DFT results

Within r2SCAN meta-GGA, Ac2H4S2Sr [I4/mmm] (at 600 K) is found to have a median heat-carrier MFP of 23 nm, a median speed of heat-carrying phonons of 2.2 km s⁻¹ and a median relaxation time of heat-carrying phonons of 9.8 ps.
AuF12Ta2 [P-1] was studied in r2SCAN+rVV10, where its constant-volume specific heat capacity at 298 K equals 0.391 J/g·K.
B2 MnNi [Pm-3m] was studied in DFT (PBEsol), where its electronic mean free path λ at room temperature weighted by contribution to the current equals 61 nm and its net majority-spin polarisation of the electric current equals 83 %.
B4CuHo2O10 [P2_1/c] (at 300 K) was studied in r2SCAN meta-GGA, where its median heat-carrier MFP equals 74 nm, its median speed of heat-carrying phonons equals 3.5 km s⁻¹ and its median relaxation time of heat-carrying phonons equals 22 ps.
Within r2SCAN meta-GGA, double perovskite La2MgO6Zr is found to have a 1D u_rms(La) at 298 K of 0.074 Å, a 1D u_rms(Mg) at 298 K of 0.070 Å, a 1D u_rms(Zr) at 298 K of 0.061 Å and a 1D u_rms(O) at 298 K of 0.085 Å.
Within r2SCAN meta-GGA, AgCuF6 [P312] is found to have a mean force-constant self-term for Ag of 347 N/m, a mean force-constant self-term for Cu of 371 N/m and a mean force-constant self-term for F of 120 N/m.
Within r2SCAN meta-GGA, Nd2O2Te [I4/mmm] (at 300 K) is found to have a lattice heat conductivity of 7.1 W/mK, a lattice thermal conductivity without isotope scattering of 7.2 W/mK, a lattice thermal conductivity of a polycrystal with 100 nm grains of 5.4 W/mK, a phonon thermal diffusivity of 4.2 mm²/s, a CV of 1.69 MJ/(m³ K) and a heat-capacity-weighted anharmonic linewidth (% of frequency) of 1.3.
Electron transport in O12S3ZnZr [R3c] was studied in HSE06 with spin–orbit coupling, where its (S²σ/τ)_max at room temperature equals 8.1 ×10¹⁰ W/(m K² s), its (S²σ/τ)_max at T = 600 K equals 7.1 ×10¹⁰ W/(m K² s) and its (S²σ/τ)_max at T = 900 K equals 6.3 ×10¹⁰ W/(m K² s).
Within r2SCAN meta-GGA, SrPd3O6 [Cmmm] (remark: may be too low, without LO-TO splitting) is found to have a highest lattice vibrational frequency of 638 cm-1.
Within r2SCAN meta-GGA, Hf2O12P2S [Cc] is found to have a Kurtz–Perry effective second-harmonic generation coefficient dKP of 0.38 pm/V, a largest nonlinear optical coefficient d with fundamental and second harmonic polarised in the same direction of 0.52 pm/V and a Miller δ of 0.078 pm/V.
Within r2SCAN meta-GGA, Ge3O8Zn2 [P4_332] is found to have an average linear thermal expansion coefficient at room temperature of 5.3 ppm/K, a mean αL (300–1000 K) of 6.9 ppm/K, a fully quasi-harmonic thermal expansion coefficient at room temperature of 5.4 ppm/K, a mean Gruneisen coefficient γ(300 K) of 0.91, a thermal pressure coefficient γV at room temperature of 2.5 MPa/K and a zero-point volume expansion of 0.75 % of volume.
ordered SrSe0.2S0.8 [C2/m] was studied in r2SCAN+rVV10, where its calculated bandgap equals 2.73 eV.
FGdS [P4/nmm] was studied in r2SCAN meta-GGA, where its highest lattice vibrational frequency equals 420 cm-1, its maximum ωLO(Γ) equals 412 cm-1, its average phonon frequency ⟨ω⟩ equals 213 cm-1, its Debye temperature θD from the average phonon frequency equals 408 K, its max. phononic bandgap width equals 10 cm-1 and its zero-point vibrational energy (ZPVE) equals 39.6 meV per atom.
CuInLa [P-62m] was studied in r2SCAN meta-GGA, where its energy of the highest-frequency phonon mode equals 22 meV.
Ag2SnTe3 [Cmc2_1] was studied in HSE06 with spin–orbit coupling, where its Seebeck coefficient α at room temperature without doping equals -453 μV K⁻¹, its Seebeck coefficient α at 600 K without doping equals -234 μV K⁻¹ and its Seebeck coefficient α at 900 K without doping equals -117 μV K⁻¹.
Ga7S10 [R32] was studied in r2SCAN meta-GGA, where its calculated direct gap Eg^dir equals 2.70 eV.
P-type conduction in AgAl3As2Se2 [P-4m2] was studied in r2SCAN with spin–orbit coupling, where its S (900 K, doping 1e+18 cm⁻³) equals 756 μV K⁻¹, its S (900 K, doping 1e+19 cm⁻³) equals 558 μV K⁻¹, its S (900 K, doping 1e+20 cm⁻³) equals 361 μV K⁻¹ and its S (900 K, doping 1e+21 cm⁻³) equals 168 μV K⁻¹.
Within r2SCAN meta-GGA, Ca3P4Zn2 [C2/m] is found to have a r.m.s. amplitude of vibration of phosphorus parallel to the a axis at 298 K of 0.087 Å, an rms displacement of P along the b axis at 298 K of 0.095 Å and a P c-axis RMS displacement at 298 K of 0.087 Å.
PbSeO3 [P21/m] was studied in r2SCAN+rVV10, where its V/N equals 15.5 Å³/atom. In experiments on it, the volume is 15.93 Å³/atom (diffraction).
pyrite-type OsS2 [Pa-3] was studied in r2SCAN with spin–orbit coupling (remark: The undoped crystal's own electrons and holes change the coefficient by 10 μV/K or more up to 10²⁰ per cm³ at 300 K, up to 10²¹ at 600 K and up to 10²¹ at 900 K, and the second set's often at heavier doping and lower temperature too. Those values, of which some even have their sign reversed, hang on the gap, and on giving electrons and holes the same relaxation time. r2SCAN usually makes a gap too narrow. HSE06 gives these bands a gap of 0.67 eV), where its Seebeck coefficient α at room temperature without doping equals -95 μV K⁻¹, its Seebeck coefficient α at 600 K without doping equals -87 μV K⁻¹ and its Seebeck coefficient α at 900 K without doping equals -85 μV K⁻¹.
tetragonal ClLaO [P4/nmm] (at 600 K) was studied in r2SCAN meta-GGA, where its frequency at 50% cumulative lattice thermal conductivity for 100 nm grains equals 87 cm-1 and its frequency at 90% cumulative lattice thermal conductivity for 100 nm grains equals 363 cm-1.
Within r2SCAN+U, CrGeO6W [P4_2nm] is found to have a Cr c-axis RMS displacement at 298 K of 0.049 Å, an rms thermal displacement of Cr atoms normal to the c axis at 298 K of 0.052 Å, a Ge c-axis RMS displacement at 298 K of 0.049 Å, an rms thermal displacement of Ge atoms normal to the c axis at 298 K of 0.054 Å, a W c-axis RMS displacement at 298 K of 0.045 Å and an rms thermal displacement of W atoms normal to the c axis at 298 K of 0.049 Å.
Electron transport in ordered BaTe0.5Se2.5 [Cm] was studied in HSE06 with spin–orbit coupling, where its S (600 K, doping 1e+18 cm⁻³) equals -492 μV K⁻¹, its S (600 K, doping 1e+19 cm⁻³) equals -300 μV K⁻¹, its S (600 K, doping 1e+20 cm⁻³) equals -148 μV K⁻¹ and its S (600 K, doping 1e+21 cm⁻³) equals -88 μV K⁻¹.
Within r2SCAN meta-GGA, As4Ga4SZn [R3m] is found to have a highest lattice vibrational frequency of 360 cm-1, a maximum ωLO(Γ) of 360 cm-1, an average phonon frequency ⟨ω⟩ of 186 cm-1, a Debye temperature θD from the average phonon frequency of 356 K, a max. phononic bandgap width of 32 cm-1 and a zero-point vibrational energy (ZPVE) of 34.5 meV per atom.
Br6In2Th [C2/c] was studied in r2SCAN+rVV10, where its formation energy from the elements equals -1.43 eV/atom.
SnSr [Cmcm] was studied in PBEsol with spin–orbit coupling, where its square root of the mean-square Fermi velocity equals 0.47 ×10⁶ m/s, its density of states at the Fermi level for both spins equals 0.45 per eV per atom, its electron–phonon coupling constant λ equals 0.26, its transport electron-phonon coupling constant equals 0.27, its median phonon energy weighted by α_tr²F(ω)/ω equals 11 meV and its phonon energy at which the cumulative resistivity at 77 K reaches 50% of its total equals 9.8 meV.
Within r2SCAN with spin–orbit coupling, holes in wolframite-type InVO4 [P2/c] is found to have a (S²σ/τ)_max at room temperature of 15 ×10¹⁰ W/(m K² s), a (S²σ/τ)_max at T = 600 K of 30 ×10¹⁰ W/(m K² s) and a (S²σ/τ)_max at T = 900 K of 38 ×10¹⁰ W/(m K² s).
CoNi7 [Fm-3m] was studied in r2SCAN meta-GGA, where its highest lattice vibrational frequency equals 305 cm-1, its average phonon frequency ⟨ω⟩ equals 213 cm-1, its Debye temperature θD from the average phonon frequency equals 409 K, its max. phononic bandgap width equals 0 cm-1, its zero-point vibrational energy (ZPVE) equals 39.7 meV per atom and its constant-volume specific heat capacity at 298 K equals 0.387 J/g·K.
Within r2SCAN with spin–orbit coupling, p-type conduction in AlMgO5P [P2_1/c] (remark: The holes are so heavy that they may hop rather than move in bands, which the calculation assumes) is found to have a (S²σ/τ)_max at room temperature of 8.8 ×10¹⁰ W/(m K² s), a (S²σ/τ)_max at T = 600 K of 12 ×10¹⁰ W/(m K² s) and a (S²σ/τ)_max at T = 900 K of 12 ×10¹⁰ W/(m K² s).
Electron transport in F8SnSr2 [C2/m] was studied in HSE06 with spin–orbit coupling, where its S (600 K, doping 1e+18 cm⁻³) equals -544 μV K⁻¹, its S (600 K, doping 1e+19 cm⁻³) equals -347 μV K⁻¹, its S (600 K, doping 1e+20 cm⁻³) equals -163 μV K⁻¹ and its S (600 K, doping 1e+21 cm⁻³) equals -45 μV K⁻¹.
CuO3Se [P2_1/c] was studied in r2SCAN+rVV10, where its phonon contribution to the Helmholtz free energy (T = 50 K) equals 66 meV per atom, its phonon contribution to the Helmholtz free energy (T = 100 K) equals 64 meV per atom, its phonon contribution to the Helmholtz free energy (T = 200 K) equals 54 meV per atom, its phonon contribution to the Helmholtz free energy (T = 298 K) equals 36 meV per atom, its phonon contribution to the Helmholtz free energy (T = 600 K) equals -55 meV per atom and its phonon contribution to the Helmholtz free energy (T = 1000 K) equals -231 meV per atom.
As3BiGa4 [P-43m] was studied in r2SCAN+rVV10, where its 1D u_rms(Ga) at 298 K equals 0.100 Å, its 1D u_rms(Bi) at 298 K equals 0.095 Å and its 1D u_rms(As) at 298 K equals 0.091 Å.